Calculated properties

Q: What does HSE give for SnHfBa$_2$O$_6$ [#123]?
A: The calculated VBM–CBM gap is 5.17 eV.

Q: What does r²SCAN give for CuZrGe [#194]?
A: The atomic volume is 16.3 Å3/atom.

Q: What does r²SCAN give for ZrTl$_2$TeO$_6$ [#225]?
A: The high-frequency dielectric constant is 5.65, the frequency of the lowest Γ-point optical mode is 80 cm⁻¹ and the maximum zone-center phonon frequency with LO-TO splitting is 764 cm⁻¹.

Task: estimate the r²SCAN+rVV10 result for Cu$_4$KAs$_2$ [#166].
Answer: transport spin polarisation P$_t$ (negative for minority spin) 0.0 %, √⟨v_F²⟩ 6.33 10⁵ m/s, minimum plasma frequency over all directions 0.42 eV, product of bulk resistivity and electron mean free path 20.7 10⁻¹⁶ Ω m², best-axis ρλ product 13.9 10⁻¹⁶ Ω m² and largest principal value of the plasma frequency tensor 4.96 eV

Q: What does HSE06 with spin-orbit coupling give for half-Heusler ScAuSn [F-43m]?
A: The HSE06+SOC band gap is 0.16 eV and the signed inversion gap at the HSE06 level (positive if normal, negative if inverted) is 2.09 eV.

Task: estimate the r²SCAN result for ScHoB$_4$ [#191].
Answer: phonon-limited resistivity at room temperature along the most conductive direction (r2SCAN) 11.64 μΩ-cm, ρ$_{max}$/ρ$_{min}$ over crystal directions in r2SCAN 1.07, Ziman resistivity ρ$_e$-ph at T = 77 K (r²SCAN) 0.83 μΩ-cm, temperature coefficient of resistivity (TCR) due to electron-phonon scattering at room temperature 0.503 % per K, Drude mean free time of electrons at room temperature from the r2SCAN functional 14.2 fs and Drude plasma frequency calculated with r2SCAN 5.38 eV

In experiments on Nb2SrLi2O7 (I4/mmm), the volume is 11.76 Å³/atom (diffraction).
Q: What does HSE give for Ruddlesden–Popper Nb$_2$SrLi$_2$O$_7$ [#139]?
A: The atomic volume is 11.7 Å3/atom.

Q: What does r²SCAN give for ordered Mg$_{0.5}$Zn$_{0.5}$ [#227]?
A: The theoretical density is 4.33 g/cm^3, the E$_{compound}$ − E$_{competing}$ phases is 160 meV/atom, the cohesive energy (E$_{coh}$) is 1.55 eV per atom and the N(E$_F$) is 0.31 per eV per atom.

Experiment gives VBiO4 (I41/amd) a density of 6.25 g/cm³ (dreyerite, X-ray).
Q: What does r²SCAN+rVV10 give for tetragonal zircon VBiO$_4$ [#141]?
A: The theoretical density is 6.33 g/cm^3, the E$_{compound}$ − E$_{competing}$ phases is 18 meV/atom and the cohesive energy (E$_{coh}$) is 5.30 eV per atom.

Task: estimate the r²SCAN result for HfCsF$_5$ [#1].
Answer: E$_f$ -3.85 eV per atom

Task: estimate the r²SCAN result for ordered KMg$_{0.5}$Hg$_{3.5}$ [#127].
Answer: theoretical density 8.96 g/cm^3, E$_{compound}$ − E$_{competing}$ phases 67 meV/atom, cohesive energy (E$_{coh}$) 0.85 eV per atom and N(E$_F$) 0.40 per eV per atom

Task: estimate the r²SCAN result for GaZr$_4$C$_3$ [#166].
Answer: E$_f$ -0.94 eV per atom

Q: What does r²SCAN+rVV10 give for SrBrCl [#62]?
A: The calculated VBM–CBM gap is 5.16 eV.

Task: estimate the r²SCAN result for PbTlLa$_6$ [#225].
Answer: calculated VBM–CBM gap 0.00 eV

Q: What does the Bethe-Salpeter equation (on r²SCAN's bands, from HSE06's gap) give for CaHF [#129] (gap: HSE06)?
A: The first bright exciton energy (based on the HSE06 gap) is 3.64 eV.

Q: What does r²SCAN+rVV10 give for LiPbSb2 [P4/nmm]?
A: The E$_f$ is -0.17 eV per atom.

Q: What does r²SCAN give for InPd$_3$Li [#221]?
A: The theoretical density is 9.37 g/cm^3, the E$_{compound}$ − E$_{competing}$ phases is 438 meV/atom and the N(E$_F$) is 0.14 per eV per atom.

Task: estimate the r²SCAN result for Cd$_2$Pt [#123].
Answer: E$_f$ -0.37 eV per atom

Q: What does r²SCAN give for BePdS2 [P42/mmc] (temperature: 300)?
A: The 4-phonon to total scattering rate ratio for heat-carrying modes (phonon BTE, r2SCAN, 300 K) is 6 % and the Λ$_{50}$ at room temperature (phonon BTE, r2SCAN) is 145.8 nm.

Q: What does r²SCAN+rVV10 give for Au2SO4 [I41/a]?
A: The E$_f$ is -0.72 eV per atom.

Task: estimate the r²SCAN+D4 result for MoO$_3$·H$_2$O [#1].
Answer: calculated minimum direct energy gap 2.26 eV

Q: What does r²SCAN give for Heusler AlTiPd$_2$ [#225]?
A: The E$_f$ is -0.77 eV per atom.

Q: What does r²SCAN+rVV10 give for YAgTe$_2$ [#156]?
A: The calculated VBM–CBM gap is 1.31 eV.

Task: estimate the r²SCAN result for K3RhGe [P4/nmm].
Answer: E$_f$ -0.27 eV per atom

Task: estimate the r²SCAN result for Pb$_3$BaLi [#107].
Answer: E$_f$ -0.49 eV per atom

Task: estimate the r²SCAN result for Tc$_3$As$_7$ [#229].
Answer: magnetization M 0.00 μB per atom

Task: estimate the HSE result for ThO$_4$C [#38].
Answer: E$_{compound}$ − E$_{competing}$ phases 46 meV/atom

Q: What does HSE give for Pb$_2$PoSe [#166]?
A: The calculated VBM–CBM gap is 0.64 eV.

Task: estimate the r²SCAN result for Tc$_2$SrP$_2$ [#139].
Answer: maximum local magnetic moment 0.32 Bohr magnetons, magnetisation μ$_{0M}$ 0.10 T, magnitude of the spin polarisation of the Fermi-level density of states 27 % and energy change from FM to the most stable non-FM ordering 12 meV per magnetic atom

Task: estimate the r²SCAN result for WPO$_4$N [#9].
Answer: calculated minimum direct energy gap 2.21 eV

Task: estimate the r²SCAN result for SnNaCl$_3$ [#62].
Answer: ε$_∞$ (r2SCAN) 3.60

Q: What does r²SCAN+rVV10 give for PtCa$_2$LiN$_2$ [#47]?
A: The ratio of the highest to the intermediate plasma energy ħω_p is 6.1.